{"compound": "Ca₂Mg₂As₃", "space_group": "#12", "method": "r2SCAN", "elastic shear modulus [GPa]": 34.6, "Young's modulus E [GPa]": 85.0, "Poisson's ratio σ": 0.23, "density ρ [g/cm³]": 3.54, "bulk modulus B [GPa]": 51.5, "universal anisotropy factor AU": 0.25}
{"compound": "TiCo₅", "space_group": "#65", "method": "r2SCAN", "elastic shear modulus [GPa]": 81.2, "Young's modulus E [GPa]": 214, "Poisson's ratio σ": 0.32, "density ρ [g/cm³]": 8.31, "bulk modulus B [GPa]": 193, "universal anisotropy factor AU": 3.3}
{"compound": "YRhGa₃", "space_group": "#221", "method": "r2SCAN", "elastic shear modulus [GPa]": 58.9, "Young's modulus E [GPa]": 151, "Poisson's ratio σ": 0.28, "density ρ [g/cm³]": 7.66, "bulk modulus B [GPa]": 115, "universal anisotropy factor AU": 0.13}
{"compound": "NiAlTe", "space_group": "#160", "method": "r2SCAN+rVV10", "elastic shear modulus [GPa]": 28.3, "Young's modulus E [GPa]": 71.1, "Poisson's ratio σ": 0.26, "density ρ [g/cm³]": 6.02, "bulk modulus B [GPa]": 39.0, "universal anisotropy factor AU": 4.2}
{"compound": "RbK₂PdF₅", "space_group": "#127", "method": "r2SCAN", "elastic shear modulus [GPa]": 14.9, "Young's modulus E [GPa]": 38.5, "Poisson's ratio σ": 0.29, "density ρ [g/cm³]": 3.81, "bulk modulus B [GPa]": 30.8, "universal anisotropy factor AU": 0.08}
{"compound": "ordered Mg₀.₂₅Zn₀.₇₅S", "space_group": "#6", "method": "r2SCAN", "elastic shear modulus [GPa]": 29.9, "Young's modulus E [GPa]": 78.9, "Poisson's ratio σ": 0.32, "density ρ [g/cm³]": 3.56, "bulk modulus B [GPa]": 72.6, "universal anisotropy factor AU": 0.18}
{"compound": "DyTaO4", "space_group": "C2/c", "method": "r2SCAN", "elastic shear modulus [GPa]": 78.9, "Young's modulus E [GPa]": 205, "Poisson's ratio σ": 0.30, "density ρ [g/cm³]": 9.23, "bulk modulus B [GPa]": 166, "universal anisotropy factor AU": 0.30, "expt.": "DyTaO4 (phase not stated): Young's modulus = 135.45 GPa"}
{"compound": "Mg₃Ir₂Al", "space_group": "#227", "method": "r2SCAN", "elastic shear modulus [GPa]": 65.9, "Young's modulus E [GPa]": 166, "Poisson's ratio σ": 0.26, "density ρ [g/cm³]": 8.01, "bulk modulus B [GPa]": 116, "universal anisotropy factor AU": 0.04}
{"compound": "Sr₅(BO₃)₃F", "space_group": "#62", "method": "r2SCAN", "elastic shear modulus [GPa]": 34.4, "Young's modulus E [GPa]": 89.1, "Poisson's ratio σ": 0.29, "density ρ [g/cm³]": 4.21, "bulk modulus B [GPa]": 70.0, "universal anisotropy factor AU": 0.35}
{"compound": "LaCrAsO", "space_group": "#129", "method": "r2SCAN", "elastic shear modulus [GPa]": 36.7, "Young's modulus E [GPa]": 95.3, "Poisson's ratio σ": 0.30, "density ρ [g/cm³]": 6.19, "bulk modulus B [GPa]": 78.0, "universal anisotropy factor AU": 0.76}
{"compound": "Pd3InP", "space_group": "P1", "method": "r2SCAN", "elastic shear modulus [GPa]": 25.1, "Young's modulus E [GPa]": 70.0, "Poisson's ratio σ": 0.39, "density ρ [g/cm³]": 9.19, "bulk modulus B [GPa]": 99.6, "universal anisotropy factor AU": 2.5}
{"compound": "Ni2In-type EuH₂", "method": "r2SCAN", "elastic shear modulus [GPa]": 31.5, "Young's modulus E [GPa]": 78.1, "Poisson's ratio σ": 0.24, "density ρ [g/cm³]": 6.78, "bulk modulus B [GPa]": 48.0, "universal anisotropy factor AU": 0.28, "expt.": "EuH2 (Pnma): bulk modulus = 39.9 GPa (powder, compression in helium)"}
{"compound": "PdAl₂", "space_group": "#225", "method": "r2SCAN", "elastic shear modulus [GPa]": 37.8, "Young's modulus E [GPa]": 103, "Poisson's ratio σ": 0.36, "density ρ [g/cm³]": 5.18, "bulk modulus B [GPa]": 121, "universal anisotropy factor AU": 0.09}
{"compound": "La₆AgTe₅", "space_group": "#12", "method": "r2SCAN+rVV10", "elastic shear modulus [GPa]": 26.0, "Young's modulus E [GPa]": 67.8, "Poisson's ratio σ": 0.31, "density ρ [g/cm³]": 6.56, "bulk modulus B [GPa]": 58.3, "universal anisotropy factor AU": 2.9}
{"compound": "PtAu₂Al₆", "space_group": "#71", "method": "r2SCAN", "elastic shear modulus [GPa]": 43.1, "Young's modulus E [GPa]": 116, "Poisson's ratio σ": 0.34, "density ρ [g/cm³]": 7.78, "bulk modulus B [GPa]": 124, "universal anisotropy factor AU": 0.32}
{"compound": "Mg₃IrIn₃", "space_group": "#194", "method": "r2SCAN", "elastic shear modulus [GPa]": 24.6, "Young's modulus E [GPa]": 64.1, "Poisson's ratio σ": 0.30, "density ρ [g/cm³]": 6.99, "bulk modulus B [GPa]": 50.9, "universal anisotropy factor AU": 0.37}